triclinic KSbSe2 [No. 2] was studied in optB88-vdW, where its formation energy equals -0.74 eV/atom.

trigonal Mn2ZnAs2 [No. 164] was studied in LAK, where its formation energy equals -0.28 eV/atom.

Pb3(B3O7)(NO3) [Pnma] was studied in r²SCAN, corrected for spin-orbit coupling, where its formation energy equals -1.68 eV/atom.

α-calcium tetraborate was studied in RPBE, where its formation energy equals -2.46 eV/atom. In the lab, it shows a formation enthalpy of -798.8 kcal/mol (single crystal, 298 K).

manganese metasilicate clinopyroxene was studied in r²SCANh, where its formation energy equals -2.68 eV/atom. Measurements on MnSiO3 (amorphous) find a formation enthalpy of -307.2 kcal/mol, or -2.664 eV/atom (298 K, glassy).

omeiite (OsAs2) [Pnnm] was studied in HSE06 hybrid DFT, where its formation energy equals -0.38 eV/atom.

antifluorite lithium selenide was studied in PET-OMat (a learned potential that was trained on PBE), at its own relaxed structure and not DFT's, where its formation energy equals -1.27 eV/atom. In the lab, Li2Se (Fm-3m) shows a formation enthalpy of -419.2 kJ/mol, or -1.4482 eV/atom (298.15 K).

Li2In2SiSe6 [Cc] was studied in revPBE, where its formation energy equals -0.73 eV/atom.

orthorhombic Al2W3O12 (aluminum tungstate) [No. 60] was studied in BEEF-vdW, where its formation energy equals -2.45 eV/atom.

Within HSE06, corrected for spin-orbit coupling, tetragonal Hf3Si2 [No. 127] is found to have a formation energy of -0.86 eV/atom.

Within RPBE, wurtzite zinc sulfide [No. 186] is found to have a formation energy of -0.78 eV/atom. When ZnS (zinc blende, F-43m) is measured, the formation enthalpy is -203 kJ/mol (298 K).

Within B3LYP, rhombohedral ReCl3 (rhenium trichloride) [No. 166] (remark: it relaxed far from the starting structure) is found to have a formation energy of -0.82 eV/atom. When it is measured, the formation enthalpy is -264 kJ/mol (298 K).

Ca3Fe2Si3O12 garnet was studied in HSE06+D3, where its formation energy equals -2.89 eV/atom. Experiment gives it a formation enthalpy of -5771 kJ/mol (andradite, 298 K).

B2 ZrRu [Pm-3m] was studied in PBE+D3, where its formation energy equals -0.67 eV/atom. Experimentally, ZrRu (Pm-3m) has a formation enthalpy of -137 kJ/mol (calorimetry).

monoclinic K2CuIn3Se6 [No. 15] was studied in revPBE+D3 (remark: it relaxed far from the starting structure), where its formation energy equals -0.70 eV/atom.

hexagonal Laves phase TaFe2 was studied in DFT-LDA, where its formation energy equals -0.24 eV/atom. In experiments on TaFe2 (P63/mmc), the formation enthalpy is -13.8 kcal/mol (298 K).

Cs2TeI6 [Fm-3m] was studied in r²SCAN+D3, where its formation energy equals -0.95 eV/atom.

Within r2SCAN meta-GGA, orthorhombic palladium monogermanide is found to have a formation energy of -0.40 eV/atom.

C15 yttrium dialuminide was studied in r²SCAN+D3, where its formation energy equals -0.59 eV/atom. Experimentally, it has a formation enthalpy of -160.4 kJ/mol (Calvet calorimetry).

γ-lithium aluminate was studied in r²SCAN+rVV10, where its formation energy equals -2.98 eV/atom. In experiments on it, the formation enthalpy is -3.0799 eV/atom (γ, 298.15 K, solution calorimetry).

C40 NbSi2 [P6222] was studied in r²SCAN+D3, where its formation energy equals -0.59 eV/atom. In the lab, NbSi2 (P6222) shows a formation enthalpy of -138 kJ/mol (298 K).

Within LAK, dolomite calcium magnesium carbonate is found to have a formation energy of -2.35 eV/atom. When it is measured, the formation enthalpy is -2324.5 kJ/mol (dolomite, 298 K).

rock-salt barium oxide [No. 225] was studied in revPBE, where its formation energy equals -2.38 eV/atom. In the lab, it shows a formation enthalpy of -553.5 kJ/mol (NaCl type, 298 K).

Heusler Ni2NbGa was studied in r2SCAN meta-GGA, where its formation energy equals -0.36 eV/atom.

monoclinic Mg48Si34O85(OH)62 [No. 6] was studied in B3LYP, where its formation energy equals -2.47 eV/atom. In experiments on it, the formation enthalpy is -70905 kJ/mol, or -2.5254 eV/atom (antigorite, 298 K, natural sample B, slight iron content, drop solution calorimetry).

half-Heusler LiCdP [No. 216] was studied in DFT (PBEsol), where its formation energy equals -0.48 eV/atom.

cotunnite-type lead bromide [No. 62] was studied in MACE-MPA-0 (a learned potential that was trained on PBE), at its own relaxed structure and not DFT's, where its formation energy equals -0.92 eV/atom. As measured, it has a formation enthalpy of -66.2 kcal/mol (PbCl2 type, 298 K).

Within SCAN, cubic BaB6 (barium hexaboride) [No. 221] is found to have a formation energy of -0.48 eV/atom. In experiments on it, the formation enthalpy is -0.493 eV/atom (298 K).

Within DFT (PBEsol), tetragonal Sc2Co [No. 140] is found to have a formation energy of -0.26 eV/atom. Experimentally, it has a formation enthalpy of -80.2 kJ/mol (give or take 0.02, by direct synthesis calorimetry).

orthorhombic Ba4B11O20F [No. 36] was studied in HSE06+D3, where its formation energy equals -2.86 eV/atom.

Within r²SCAN+D3, orthorhombic Ba3Er2P4S16 [No. 60] is found to have a formation energy of -1.40 eV/atom.

Within HSE06 hybrid DFT, orthorhombic antimony selenide is found to have a formation energy of -0.27 eV/atom. As measured, it has a formation enthalpy of -127.7 kJ/mol (298 K).